First-principles data

| Formula | Symmetry | Case | Theory | Result | lab value |
|---|---|---|---|---|---|
| cubic Li₃Cd | Fm-3m, cubic | - | LDA | density 3.343 g/cc; average nearest-neighbor distance 2.780 Å; cell length a 6.421 Å; average distance from the Cd site to its 8 nearest neighbors 2.780 Å | - |
| AsGaAl2N4 | Pm | - | PBEsol | density 4.597 g/cc; average nearest-neighbor distance 1.911 Å; cell length a 5.429 Å; unit-cell edge length b 3.114 Å; unit-cell parameter c 5.472 Å; conventional unit-cell parameter β 96.08 deg | - |
| monoclinic TaWS₄ | Cm, monoclinic | - | PBE+D3(BJ) | density 7.624 g/cc; average nearest-neighbor distance 2.423 Å; cell length a 11.98 Å; unit-cell edge length b 3.233 Å; unit-cell parameter c 5.616 Å; conventional unit-cell parameter β 99.03 deg | - |
| rhombohedral KNbS₃ | R3m, rhombohedral | - | r2SCAN | density 3.175 g/cc; average nearest-neighbor distance 2.498 Å; cell length a 6.897 Å; unit-cell parameter c 8.691 Å; average first-shell bond length around the S site 2.265 Å | - |
| anti-Ruddlesden-Popper Sr₄P₂O | I4/mmm, tetragonal | - | PBE | density 3.793 g/cc; average nearest-neighbor distance 2.709 Å; cell length a 4.835 Å; unit-cell parameter c 16.04 Å; average distance from the P site to its 9 nearest neighbors 3.327 Å | a = 4.794 Å |
| hexagonal LiCNS | P6₃mc, hexagonal | - | PBEsol | density 1.329 g/cc; average nearest-neighbor distance 1.478 Å; cell length a 4.166 Å; unit-cell parameter c 10.81 Å; average first-shell bond length around the Li site 1.917 Å | - |
| rock-salt strontium sulphide | - | biaxially strained by +1.2% in the (110) plane | PBE | density 3.510 g/cc; average nearest-neighbor distance 3.038 Å; shortest S–neighbor distance in the first coordination shell 3.038 Å; longest S–X distance (X = first-shell neighbor) 3.067 Å; out-of-plane strain ε_⊥ for the (110) orientation -0.734 % | unstrained SrS (NaCl type, Fm-3m): density 3.7 g/cm³ |
| tetragonal HfAl | P4/mmm, tetragonal | - | PBE | density 9.014 g/cc; average nearest-neighbor distance 2.979 Å; cell length a 3.017 Å; unit-cell parameter c 4.159 Å; average distance from the Hf site to its 12 nearest neighbors 2.992 Å | HfAl (Cmcm): density 9.042 g/cm³ (X-ray) |